In the lab, YNbO4 (C2/c) shows a = 7.645, b = 10.999, c = 5.317 Å (structure refinement by Weitzel & Schröcke, on the paper's own axes) and a density of 5.57 g/cm³ (β-fergusonite, calculated from cell). Calculations on fergusonite yttrium orthoniobate with r2SCAN yield a unit-cell parameter a of 7.079 angstrom, a b-axis lattice constant of 10.98 angstrom, a c lattice constant of 5.092 angstrom, a density of 5.527 g/cm^3, an average nearest-neighbor distance ⟨d<sub>NN</sub>⟩ of 1.953 angstrom and an angle between the a and c axes of the conventional cell of 131.7 deg. Calculations on Co<sub>3</sub>PdNi (No. 63) with r2SCAN yield a unit-cell parameter a of 2.546 angstrom, a b-axis lattice constant of 22.66 angstrom, a c lattice constant of 4.043 angstrom, a density of 9.735 g/cm^3, an average nearest-neighbor distance ⟨d<sub>NN</sub>⟩ of 2.464 angstrom and a shortest interatomic contact of 2.437 angstrom. With PBEsol, we obtain for the point defect Cu<sub>Pd</sub> in Cr<sub>3</sub>PdN (No. 166) (1 in every 7 substituted) a unit-cell parameter a of 5.344 angstrom, a c lattice constant of 6.552 angstrom and an average distance from the dopant site to its 12 nearest neighbors of 2.657 angstrom. Calculations on Hg substituting for Ag (site 2 of 2) in MgAg2SnSe4 (I-4) (1 in 8) with r2SCAN yield a unit-cell parameter a of 6.145 angstrom, a c lattice constant of 11.78 angstrom, an average distance from the dopant site to its 4 nearest neighbors of 2.710 angstrom and a relative change in mean atomic volume of 1.403 %. Calculations on the point defect La<sub>W</sub> in WAl<sub>12</sub> (No. 204) (1 in every 4 substituted) with r2SCAN yield a unit-cell parameter a of 7.639 angstrom, an average distance from the dopant site to its 12 nearest neighbors of 3.010 angstrom and a relative change in mean atomic volume of 4.042 %. With PBEsol, we obtain for Al substituting for In in Mg3In2Sn3 (P-1) (1 in 8) a unit-cell parameter a of 4.239 angstrom, a b-axis lattice constant of 4.537 angstrom, a c lattice constant of 10.25 angstrom, an average distance from the dopant site to its 12 nearest neighbors of 3.188 angstrom and a relative change in mean atomic volume of -1.177 %. With r2SCAN, we obtain for the point defect Br<sub>Se</sub> in BaAg<sub>2</sub>SiSe<sub>2</sub>Te<sub>2</sub> (No. 42) (1 in every 8 substituted) a unit-cell parameter a of 10.14 angstrom, a b-axis lattice constant of 10.83 angstrom, a c lattice constant of 8.600 angstrom, an average nearest-neighbor distance at the doped site of 2.414 angstrom and a relative change in mean atomic volume of 0.680 %. Calculations on Sb substituting for Ge (site 1 of 3) in La2Cu3MnGe4 (C222) (1 in 12) with r2SCAN yield a unit-cell parameter a of 6.058 angstrom, a b-axis lattice constant of 6.093 angstrom, a c lattice constant of 10.24 angstrom, an average distance from the dopant site to its 4 nearest neighbors of 2.605 angstrom and a relative change in mean atomic volume of 1.722 %. With HSE06, we obtain for the point defect Ga<sub>Pb</sub> in Pb<sub>2</sub>Ti<sub>3</sub>O<sub>8</sub> (No. 2) (1 in every 4 substituted) a unit-cell parameter a of 5.164 angstrom, a b-axis lattice constant of 5.937 angstrom, a c lattice constant of 6.874 angstrom, an average distance from the dopant site to its 3 nearest neighbors of 1.843 angstrom and a relative change in mean atomic volume of -1.657 %. With PBEsol, we obtain for Ba2N2At (P-1) a unit-cell parameter a of 4.408 angstrom, a b-axis lattice constant of 7.330 angstrom and a c lattice constant of 8.716 angstrom. With r2SCAN, we obtain for the point defect Mn_Ag (site 1 of 2) in BeAg₂SiSe₄ (I4̄) (x_Mn = 6.25%) a unit-cell parameter a of 5.894 angstrom, a c lattice constant of 10.29 angstrom, an average distance from the dopant site to its 4 nearest neighbors of 2.540 angstrom and a relative change in mean atomic volume of 0.018 %. Calculations on TaNb<sub>2</sub>Mo<sub>3</sub> (No. 51) with r2SCAN yield a unit-cell parameter a of 4.625 angstrom, a b-axis lattice constant of 4.481 angstrom and a c lattice constant of 9.654 angstrom.